Formula & Space group & observed & Functional & Average volume per atom [Å³/atom] \\
\hline
CsKPdAs2 & Cmcm & - & r2SCAN meta-GGA & 30 \\
Li2BaSn & Fm-3m, no. 225 & - & r2SCAN meta-GGA & 26 \\
Li2MnO3 & Immm, no. 71 & Li2MnO3 (C2/m): volume 8.32 Å³/atom (diffraction) & r2SCAN meta-GGA & 8 \\
RuSe2 (ruthenium diselenide) & Pnnm, no. 58 & RuSe2 (Pa-3): volume 17.41 Å³/atom (diffraction) & r2SCAN meta-GGA & 18 \\
LaZnSn & P-6m2, no. 187 & - & r2SCAN meta-GGA & 26 \\
Ag2Ta4O11 & R32, no. 155 & - & r2SCAN meta-GGA & 12 \\
La2Fe5Co9Zn3 & R3m, no. 160 & - & r2SCAN meta-GGA & 14 \\
Tm2Ir3Cu & P6_3/mmc, no. 194 & - & r2SCAN meta-GGA & 17 \\
LaAuBiSb & P4/nmm, no. 129 & - & r2SCAN meta-GGA & 27 \\
MgPb5 & Cmcm & - & r2SCAN meta-GGA & 32 \\
GdCo3B2 & P6/mmm, no. 191 & volume 11.29 Å³/atom (diffraction) & DFT (PBE) & 11 \\
BaPt2Be2 & I4/mmm & - & DFT (PBE) & 20 \\